GeSi5 (I-4m2) | DFT (PBEsol) | calculated direct band gap 0.491 eV
rutile GeO2 (P42/mnm), started as rutile | GW (G0W0@PBE) | calculated direct band gap 3.615 eV; vs experimental value: band gap = 4.68 eV (rutile)
MgGeN2 (#160), (0001)-plane biaxial strain: -0.75% | PBE0@PBE | calculated direct band gap 2.216 eV; vs experimental value: MgGeN2 (Pna21): band gap = 4.28 eV (film, optical transmittance)
BN (P-6m2), +3% biaxial strain in the (0001) plane, other dimensions held | PBE0@PBE | calculated direct band gap 6.275 eV; vs experimental value: BN (hexagonal layered, P63/mmc): smallest direct gap = 6.36 eV (film, 300 K, photocurrent excitation spectroscopy)